Computed values

According to r2SCAN, TiCoNi2 (space group P4/mmm) (on the lattice of TiNi2Pd) has a C12 of 82.84 GPa, a C13 of 92.67 GPa, a C33 of 222.0 GPa, a C44 of 107.8 GPa, a largest single-site spin moment (m_max) of 1.289 μ_B and a polycrystalline Poisson's ratio ν (Hill average) of 0.240.
According to PBEsol, Mn2AlZn (space group P4/mmm) has a C12 of 90.59 GPa, a C13 of 112.6 GPa, a C33 of 171.2 GPa, a C44 of 127.2 GPa, a largest single-site spin moment (m_max) of 2.589 μ_B and a polycrystalline Poisson's ratio ν (Hill average) of 0.255.
According to PBEsol, MoMn2Ga (space group Fm-3m) has a C12 of 198.8 GPa, a C44 of 129.3 GPa, a largest single-site spin moment (m_max) of 0.617 μ_B and a polycrystalline Poisson's ratio ν (Hill average) of 0.317.
At the PBEsol level, UCd (space group P4/mmm, No. 123) shows a C12 of -11.72 GPa, a C13 of 58.11 GPa, a C33 of 181.9 GPa, a C44 of 79.04 GPa, a largest single-site spin moment (m_max) of 1.267 μ_B and a polycrystalline Poisson's ratio ν (Hill average) of 0.175.
According to PBEsol, ErNiSb (space group F-43m) (on the lattice of ErNiBi) has a C12 of 28.79 GPa, a C44 of 34.90 GPa, a largest single-site spin moment (m_max) of 2.634 μ_B, a polycrystalline Poisson's ratio ν (Hill average) of 0.238, a polycrystalline longitudinal elastic wave velocity vl of 3.753 km s⁻¹ and a polycrystalline shear wave velocity of 2.200 km s⁻¹.
According to PBEsol, FeCoIn (space group I4mm, No. 107) has a C12 of 114.9 GPa, a C13 of 125.5 GPa, a C33 of 181.6 GPa, a C44 of 88.35 GPa, a largest single-site spin moment (m_max) of 2.486 μ_B and an orbital moment m_orb of the most strongly magnetic element of 0.068 μ_B.
According to LDA, MnGaAl2 (space group I4/mmm) has a C12 of 124.4 GPa, a C13 of 67.04 GPa, a C33 of 255.6 GPa, a C44 of 81.40 GPa, a largest single-site spin moment (m_max) of 1.700 μ_B and a magnetocrystalline anisotropy K per atom (K > 0 for an easy axis) of 0.021 meV atom⁻¹.
At the PBEsol level, MgMnCoPt (space group F-43m, No. 216) shows a C12 of 135.0 GPa, a C44 of 107.9 GPa, a largest single-site spin moment (m_max) of 3.127 μ_B, a polycrystalline Poisson's ratio ν (Hill average) of 0.309, a polycrystalline longitudinal elastic wave velocity vl of 4.925 km s⁻¹ and a polycrystalline shear wave velocity of 2.590 km s⁻¹.
At the LDA level, AgMnF3 (space group Pm-3m, No. 221) shows a C12 of 83.45 GPa, a C44 of 13.15 GPa, a polycrystalline Poisson's ratio ν (Hill average) of 0.410, a polycrystalline longitudinal elastic wave velocity vl of 4.897 km s⁻¹, a polycrystalline shear wave velocity of 1.914 km s⁻¹ and a Debye temperature from elastic constants of 278.1 K.
At the PBEsol level, TiMn2Ga (space group Fm-3m) (remark: doubtful) shows a C12 of 141.4 GPa, a C44 of 103.1 GPa, a largest single-site spin moment (m_max) of 1.758 μ_B, a polycrystalline Poisson's ratio ν (Hill average) of 0.301, a polycrystalline longitudinal elastic wave velocity vl of 6.247 km s⁻¹ and a polycrystalline shear wave velocity of 3.333 km s⁻¹.
According to LDA, Rh2CoPb (space group I4/mmm, No. 139) has a C12 of 179.0 GPa, a C13 of 190.8 GPa, a C33 of 286.7 GPa, a C44 of 91.41 GPa, a largest single-site spin moment (m_max) of 1.626 μ_B and a magnetocrystalline anisotropy K per atom (K > 0 for an easy axis) of -0.084 meV atom⁻¹.
According to LDA, PuSb (space group Fm-3m) has a C12 of 4.34 GPa, a C44 of 15.22 GPa, a largest single-site spin moment (m_max) of 4.780 μ_B, a polycrystalline Poisson's ratio ν (Hill average) of 0.281, a polycrystalline longitudinal elastic wave velocity vl of 3.290 km s⁻¹ and a polycrystalline shear wave velocity of 1.816 km s⁻¹. In the lab, PuSb (Fm-3m) shows an ordered moment of 0.75 μB (for Pu, at a low temperature, by neutron diffraction, on a single crystal).
According to r2SCAN, MnCu2Ga (space group Fm-3m) (started as I4/mmm) has a C12 of 122.1 GPa, a C44 of 94.11 GPa, a largest single-site spin moment (m_max) of 3.884 μ_B, an E − E(Fm-3m) of 0.65 meV atom⁻¹ and a polycrystalline Poisson's ratio ν (Hill average) of 0.366.
At the r2SCAN level, URhSb (space group F-43m) shows a C12 of 88.05 GPa, a C44 of 27.95 GPa, a largest single-site spin moment (m_max) of 2.114 μ_B, a polycrystalline Poisson's ratio ν (Hill average) of 0.366, a polycrystalline longitudinal elastic wave velocity vl of 3.982 km s⁻¹ and a polycrystalline shear wave velocity of 1.830 km s⁻¹.
At the PBEsol level, Cr3Ge (space group Fm-3m, No. 225) (remark: doubtful) shows a C12 of 135.9 GPa, a C44 of 97.33 GPa, a largest single-site spin moment (m_max) of 1.321 μ_B, a polycrystalline Poisson's ratio ν (Hill average) of 0.317, a polycrystalline longitudinal elastic wave velocity vl of 5.628 km s⁻¹ and a polycrystalline shear wave velocity of 2.914 km s⁻¹.
According to r2SCAN, CrCd3 (space group Pm-3m) (remark: not the ground state) has a C12 of 58.59 GPa, a C44 of 33.31 GPa, a largest single-site spin moment (m_max) of 3.998 μ_B, a polycrystalline Poisson's ratio ν (Hill average) of 0.344, a polycrystalline longitudinal elastic wave velocity vl of 3.508 km s⁻¹ and a polycrystalline shear wave velocity of 1.711 km s⁻¹.